Simulation summary

We ran optB88-vdW on a (0001) slab of ilmenite-type NbLiO3 (space group R-3) (9.5 Å thick layer) and found that its ionization energy is 7.0 eV.
When a (010) slab of monoclinic ordered Al0.25Ga0.75N (space group Cm) (4.7 Å thick layer) is calculated with LDA, the ionization energy is 5.8 eV.
We ran PBEsol on a sheet of GaSe and found that its ionization energy is 5.9 eV.
We ran revPBE on a (110) slab of zinc-blende InSb (11.5 Å thick layer) and found that its ionization energy is 4.3 eV. In the lab, it shows an ionisation energy of 4.77 eV (single crystal, (110) face, photoelectric threshold).
When a (11-20) slab of rhombohedral AlInO3 (space group R3m) (6.6 Å thick layer) is calculated with r2SCAN, the ionization energy is 6.8 eV.
We ran HSEsol on the (100) surface of Ag2Se (space group P212121) (9.0 Å film) and found that its ionization energy is 5.9 eV.
When the (010) surface of BiSeCl (space group Pnma) (8.3 Å film) is calculated with PBE, the ionization energy is 5.9 eV.
We ran PBE on a neutral S-on-Ga antisite in a sheet of GaS (36-atom cell) (remark: doubtful) and found that its ionization energy is 6.1 eV.
When a sheet of 2H-WS2 (space group P63/mmc) (4 layers) is calculated with revTPSS, the ionization energy is 5.2 eV. Measurements on WS2 (R3m) find an ionisation energy of 5.74 eV (film, 1 layer).
We ran PBEsol on a (100) slab of tetragonal ZrO2 (9.1 Å thick layer) and found that its ionization energy is 5.1 eV.
When a sheet of trigonal Cd2MgCl6 (space group P-31m) (1 ML) is calculated with HSE06@PBE, the ionization energy is 8.9 eV.
When the (11-20) surface of InAlSb2 (space group P3m1) (4.5 Å film) is calculated with r2SCAN+D4, the ionization energy is 5.4 eV.
We ran HSE06 on a sheet of As2Se3 (space group P21/c) (2 layers) and found that its ionization energy is 5.6 eV.
When a (110) slab of β-GaN (9.7 Å thick layer) is calculated with HSE06@PBE, the ionization energy is 6.6 eV. When GaN (P63mc) is measured, the ionisation energy is 7.5 eV (p-type; sum of electron affinity and band gap).
When a (100) slab of tetragonal Al2GaAs3 (space group I-4m2) (8.0 Å thick layer) is calculated with PBEsol, the ionization energy is 5.3 eV.
When the (001) surface of rock-salt AgCl (space group Fm-3m) (22.2 Å film) is calculated with PBE0@PBE, the ionization energy is 7.0 eV. Measurements on AgCl (Fm-3m) find an ionisation energy of 7.55 eV (UPS).